Simulation summary

Ta₂Ni₉Sn (P4/mmm, #123) by DFT (r2SCAN) → net spin magnetisation including spin-orbit coupling 0.97 μB per formula unit
KScTeSe (R3m, #160) by r2SCAN+rVV10 → average volume per atom 28.7 Å^3/atom
AlS (Pnnm, #58) by hybrid DFT (HSE06) → calculated E_gap 2.58 eV
Pd₇AgGa₂ (I4/mmm, #139) by DFT (r2SCAN) → E_form -0.34 eV atom⁻¹
Cs₂MoO₂F₄ (Cmc2₁, #36) by r2SCAN shifted to the HSE06 gap → index of refraction for a-polarized light (589 nm) 1.81, refractive index along the b axis at 589 nm 1.61, refractive index nc at 589 nm 1.70
Bi₂GeO₅ (Cm, #8) by hybrid DFT (HSE06) → calculated E_gap 3.06 eV [measured: Bi2GeO5 (orthorhombic, Cmc21): optical gap 3.35 eV (powder, nanostructure, from absorption edge near 370 nm, nanosheet microflowers, UV-vis diffuse reflectance)]
TiTa2Ir9 (P4/mmm) by DFT (r2SCAN) → density of states at the Fermi level with spin-orbit coupling 0.44 per eV per atom, atomisation energy per atom including spin-orbit effects 7.19 eV atom⁻¹
Li₂Cu₂TeO₆ (C2/m, #12) by r2SCAN+U → electric field gradient Vzz at Li -0.091 ×10²¹ V/m², (Vxx − Vyy)/Vzz at the Li site 0.29, absolute value of eQV_zz/h at the lithium nucleus 0.088 MHz, highest Li NQR frequency 0.045 MHz, electric field gradient Vzz at Cu -14.0 ×10²¹ V/m², (Vxx − Vyy)/Vzz at the Cu site 0.16
Zr₃ZnAl₂ (P4/mmm, #123) by DFT (r2SCAN) → 400–700 nm absorption cross section per volume of a sphere in water in the small-particle limit 15 μm²/μm³, 700–1350 nm absorption cross section per volume of a sphere in water in the small-particle limit 6.2 μm²/μm³
La₃MgPd₁₂ (P4/mmm, #123) by DFT (r2SCAN) → average Bader volume of La 18.0 Å³, average Bader volume of Mg 5.6 Å³, average Bader volume of Pd 18.7 Å³
C₁₅H₁₅Cl₅Cu₅N₃S₃ (Cm, #8) by r2SCAN+rVV10 → elastic modulus c44 13.6 GPa, elastic modulus c55 12.6 GPa, elastic modulus c66 11.8 GPa, elastic modulus c15 -11.2 GPa, elastic modulus c25 -10.6 GPa, elastic modulus c35 -6.0 GPa
KEuGe₂O₆ (C2/c, #15) by r2SCAN shifted to the HSE06 gap → RI at 589 nm (20° from the c axis) 1.72, refractive index along the b axis at 589 nm 1.75, n (λ = 589 nm, E at 32° to a) 1.76
Nb6W (R-3) by DFT (r2SCAN) (remark: metallic, and in good metals electrons carry most of the heat) → ratio of bulk modulus to shear modulus 6.67, longitudinal acoustic velocity 4.79 km s⁻¹, vt 1.69 km s⁻¹, Debye velocity 1.92 km s⁻¹, Debye temperature (ΘD) 220 K, κ_min 0.67 W/(m K)
CrGeS3 (R-3) by r2SCAN+rVV10 → E_form -0.68 eV atom⁻¹
RbCeON (R3m, #160) by hybrid DFT (HSE06) → calculated E_gap 3.17 eV
NaAg2AsO4 (I-42m) by DFT (r2SCAN) → average volume per atom 15.0 Å^3/atom
Ba4Pt3 (I-43d) by DFT (r2SCAN) (remark: metallic, and in good metals electrons carry most of the heat) → ratio of bulk modulus to shear modulus 2.58, longitudinal acoustic velocity 2.55 km s⁻¹, vt 1.29 km s⁻¹, Debye velocity 1.44 km s⁻¹, Debye temperature (ΘD) 135 K, κ_min 0.28 W/(m K)
Ca2Cu2Ag (P4/mbm) by DFT (r2SCAN) → R at λ = 450 nm 55 %, R at λ = 550 nm 71 %, R at λ = 633 nm 70 %, R at λ = 650 nm 72 %
ZrTi₅Ru₄ (P4/mmm, #123) by DFT (r2SCAN) → unscreened plasma energy of the conduction electrons 3.46 eV, minimum unscreened ħω_p over polarizations 2.50 eV, lowest plasmon excitation energy 10.34 eV, solar absorptance at zero transmittance 42 %, daylight transmittance of a 10 nm film 12 %, width of the energy range where the principal components of Re ε differ in sign 0.00 eV
Y₂CuGa₁₂ (P4/nbm, #125) by DFT (r2SCAN) → average Bader volume of Y 17.0 Å³, average Bader volume of Cu 14.2 Å³, average Bader volume of Ga 18.9 Å³
C₅H₉N₉ (P2₁/m, #11) by r2SCAN+rVV10 → average volume per atom 8.6 Å^3/atom [measured: volume 9.32 Å³/atom (200 K, diffraction)]
C₂₀H₁₆Cl₆N₄O₄ (P-1, #2) by r2SCAN+rVV10 → E_hull 335 meV atom⁻¹, E_coh 4.79 eV atom⁻¹, mass per unit volume 1.71 g cm⁻³
ZrTiRh₂ (Cmcm, #63) by DFT (r2SCAN) → average volume per atom 16.5 Å^3/atom
PbRuTeO6 (P312) by r2SCAN shifted to the HSE06 gap → refractive index for 589 nm light polarised normal to the c axis 2.89, refractive index nc at 589 nm 2.33